Calculated properties

crystal; symmetry; system; method; result; expt.
ordered Mg₀.₅Cd₀.₅O; P4/nmm, no. 129; -; rev-vdW-DF2; lowest q = 0 optical phonon frequency ν_opt (minus sign if imaginary) 79.62 cm⁻¹; -
HfTa2; Fd-3m; -; DFT-r2SCAN; lowest q = 0 optical phonon frequency ν_opt (minus sign if imaginary) -53.89 cm⁻¹; -
La2FeCoO6; P-1; +1.5% uniaxial strain along [100]; DFT-PBEsol; "lattice parameter a 5.457 Å; b-axis length 5.387 Å; cell length c 5.403 Å; mass per unit volume 7.224 g/cm3; mean nearest-neighbour (NN) spacing 2.008 Å; minimum first-shell distance around O 1.898 Å"; -
GeSn2S3Se3; P3m1; -; DFT-HSE06; computed bandgap 0.71 eV; -
Hf₃TaC₄; P4/mmm, no. 123; -; PET-MAD-S 1.6 (machine-learned potential); "VRH shear modulus G 168.2 GPa; VRH Young's modulus 405.3 GPa; elastic constant C11 444.3 GPa; elastic constant C12 167.2 GPa; elastic constant C13 75.39 GPa; elastic constant C33 537.5 GPa"; -
CuSn₂; I4/mmm, no. 139; -; RPBE; "density of states N(E) averaged over approximately EF ± 0.2 eV 0.417 states/eV per atom; average Fermi velocity 9.172 10⁵ m/s"; -
Ni₄S₅F₃; Imm2, no. 44; -; DFT-PBE; cell volume per atom 17.2 A^3/atom; -
BaMn₂Sb₂; I4/mmm, no. 139; lattice fixed to that of BaMn₂As₂; DFT (LDA); net spin moment 0.00 μ_B/atom; -
ordered GdGa₁.₂Al₁.₈; R3̄m, no. 166; -; PBE+U; E_f -0.45 eV atom⁻¹; -
Ni₃GeSi₂; P2₁/m, no. 11; biaxial ε∥ = -1%, (001) plane; DFT-PBEsol; "d_max from Ge to its first coordination shell 2.709 Å; strain component in the direction normal to (001) 1.062 %"; -
NiAs-type MnSe; P63/mmc; -2% biaxial strain in the (0001) plane; DFT-PBEsol; cell volume per atom 17.2 A^3/atom; unstrained MnSe (P63mc): volume = 24.70 Å³/atom (diffraction)
GeSi2C2Sn; Imm2; +1.5% biaxial strain in the (010) plane; PET-OMat-S (machine-learned potential); cell volume per atom 15.7 A^3/atom; -